First-principles data

When Hf₃Nb₃Pt₂ (Pmm2, #25) (uniaxially strained by -4.5% along [010]) is calculated with r²SCAN, the V/N is 17.8 A^3/atom.
We ran SevenNet-0 (machine-learned potential) on Al₂IrMn₂PtZn₂ (P-4m2, #115) (remark: doubtful: it relaxed to a cell whose proportions differ from the given one's by over 8%; without LO-TO splitting) and found that its highest-frequency Γ mode without LO–TO splitting is 306 1/cm.
When Cr₁₀W (C2/m, #12) (biaxial ε∥ = +1%, (010) plane) is calculated with HSE, the V/N is 11.8 A^3/atom.
When Fe₇Ni (I4/mmm, #139) is calculated with GGA-PBEsol, the density of states within about 0.2 eV of the Fermi energy is 1.146 states/eV per atom, the spin polarisation near the Fermi level is -9.20 %, the max. atomic spin moment ms is 2.442 μ_B, the E_MAE (easy axis > 0) is -0.038 meV per atom, the K_MCA (> 0 for an easy axis) is -0.549 MJ/m³ and the orbital magnetic moment of the most magnetic element is 0.045 μ_B.
We ran HSE06+D3(BJ) on C₂F₂O₄Xe (C2/m, #12) and found that its electron effective mass is 2.26 m0.
We ran GGA-PBEsol on Ag₃Au₂Pt₄ (C2/m, #12) and found that its lowest optical phonon frequency at Γ (imaginary shown as negative) is 61.05 1/cm.
When NbW2Al (I41/amd) is calculated with HSE (remark: doubtful: it includes the strain energy of another functional's geometry), the energy relative to the ordered I4/mmm structure is -20.57 meV per atom.
We ran r²SCAN on CdPbRb₂Te₄ (I-42m, #121) and found that its lattice constant a is 8.964 Å, its lattice parameter c is 7.522 Å, its mass density is 5.500 g/cc and its mean NN distance is 3.101 Å.
When AlC₂Hf₇N₂ (Pmm2, #25) (under 4 GPa pressure) is calculated with GGA-PBEsol, the V/N is 14.7 A^3/atom.
When AlCoF₆ (R-3, #148) is calculated with HSE, the net magnetization is 0.50 μB per atom.
We ran LDA on Nb₂PtS₁₀Sn₂ (P-3m1, #164) (remark: doubtful: it includes the strain energy of another functional's geometry) and found that its formation enthalpy is -0.90 eV/atom.
We ran r²SCAN on AlMn₃Nb₂ (Cmmm, #65) and found that its formation enthalpy is -0.10 eV/atom.
We ran SevenNet-l3i5 (machine-learned potential) on HfIn₂Nb₃ (P1, #1) and found that its V/N is 20.1 A^3/atom.
When CuFeGa₂Ir₂Ti₂ (P-4m2, #115) (P-4m2 ordering, 100% unlike pairs) is calculated with r²SCAN, the net magnetization is 0.10 μB per atom.
We ran GGA-PBEsol on ordered Mg₁.₅Zn₀.₅PbS₂Se (P1, #1) and found that its calculated smallest valence-to-conduction band gap at the same k-point is 1.925 eV.
We ran rigid-ion Morse (force field) on triclinic CaGe₂O₅ (biaxial ε∥ = -1.5%, (001) plane) (remark: doubtful) and found that its V/N is 11.6 A^3/atom. When unstrained CaGe2O5 (P-1) is measured, the volume is 11.35 Å³/atom (diffraction).